DFT results

We ran r²SCAN on a two-dimensional structure of tetragonal PtCdSb$_{3}$ (I4mm) (layer count 1) (remark: doubtful) and found that its work function Φ is 4.49 eV.
When a (110)-oriented surface of orthorhombic IrNiGeSi (Pmm2) (6.8-Å-thick slab) is calculated with LDA, the work function Φ is 4.94 eV.
We ran AM05 on a two-dimensional structure of 2H-tantalum disulfide (3-layer) and found that its work function Φ is 5.92 eV. As measured, TaS2 (P63/mmc) has a work function of 5.6 eV.
When a (001)-oriented surface of tetragonal tungsten disilicide (11.8-Å-thick slab) is calculated with LDA, the work function Φ is 4.63 eV. In experiments on WSi2 (I4/mmm), the work function is 4.62 eV.
We ran r²SCAN on a (111)-oriented surface of auricupride (Cu$_{3}$Au) (8.6-Å-thick slab) (remark: doubtful: the k-mesh, or the interpolation on it, may be too coarse) and found that its work function Φ is 4.90 eV.
When a (010) surface slab of Li$_{2}$Ga (≈9-Å-thick layer) is calculated with r2SCAN+rVV10, the work function Φ is 3.69 eV.
When a (100)-oriented surface of body-centered tetragonal indium (6.7-Å-thick slab) is calculated with PBEsol, the work function Φ is 4.11 eV. As measured, In (I4/mmm) has a work function of 4.1 eV (approximate).
We ran PBEsol on a (001)-oriented surface of orthorhombic MgAg$_{2}$ (Cmcm) (4.8-Å-thick slab) (remark: doubtful: the k-mesh, or the interpolation on it, may be too coarse) and found that its work function Φ is 4.07 eV.